crystal & space group & functional & remark & calculated band gap [eV] & measured \\
\hline
PaCo2Zn & P6_3/mmc & DFT-r2SCAN & - & 0.00 & - \\
LaP3O9 & C222_1 & DFT-HSE06 & - & 7.51 & - \\
Gd2Ru2O7 & Fd-3m & DFT-HSE06 & - & 1.56 & - \\
Cd(NH3)2F2 & C2 & r2SCAN+D4 & - & 4.10 & - \\
Zn5S3F4 & P-4m2 & DFT-HSE06 & - & 3.81 & - \\
Sr4Bi2O & I4mm & HSE06 with spin-orbit coupling & - & 0.89 & - \\
Ag2ZnAlF7 weberite & - & DFT-HSE06 & - & 3.87 & - \\
Ca3N2 & C2/m & DFT-r2SCAN & - & 1.69 & Ca3N2 (α, anti-bixbyite, Ia-3): band gap 1.55 eV \\
MgSnAs2 & P-4m2 & HSE06+D3 & - & 0.83 & - \\
SrLa3Sc2Ir2O12 & P1 & DFT-r2SCAN & - & 0.00 & - \\
DyAl3C3 & R3m & DFT-HSE06 & 4f levels left out & 1.21 & - \\
Cs8Ta8Si8PoS39 & P1 & HSEsol & - & 1.45 & - \\
Ti3Si & P4_2/n & DFT-r2SCAN & - & 0.00 & - \\
Sr4Zn3Si3O13 & P-43n & DFT-HSE06 & - & 4.85 & - \\
pyrochlore Er2V2O7 & - & DFT-HSE06 & 4f levels left out & 2.04 & - \\
ScTi5N3 & P2/m & DFT-r2SCAN & - & 0.00 & - \\
La4O5Te & P-3m1 & DFT-HSE06 & - & 2.02 & - \\
Sr3SiO5 & I4/mcm & DFT-HSE06 & - & 5.56 & - \\
SrCu2SnSe4 & Ama2 & HSEsol & - & 1.53 & - \\
CsMgCl3 & P6_3/mmc & DFT-HSE06 & - & 6.83 & band gap 8.5 eV \\
BiNbO5 & P2_1/c & DFT-HSE06 & - & 0.73 & - \\
ordered ZnSn0.0625Si0.9375N2 & P1 & r2SCANh & - & 4.40 & - \\
Tl4WO5 & I4 & DFT-r2SCAN & - & 2.21 & - \\
BiSc2SbO6 & R3 & DFT-r2SCAN & - & 3.64 & - \\
CuZr2N3 & R-3m & DFT-HSE06 & - & 2.40 & - \\
Ti5MoN6 & P4/mmm & DFT-r2SCAN & - & 0.00 & - \\
NaTlIn2Se4 & R-3m & r2SCAN+rVV10 & - & 0.81 & - \\
Mn2O3(SeO4) & P-3 & r2SCAN+U+rVV10 & - & 1.45 & - \\
In2TeSe4 & I4/m & DFT-HSE06 & - & 2.05 & - \\
Mg2FeO3 & P-3m1 & DFT-HSE06 & - & 2.72 & - \\
ZrGe7O16 & Immm & DFT-HSE06 & - & 3.82 & - \\
Ba2BiI & R-3m & DFT-HSE06 & - & 1.51 & - \\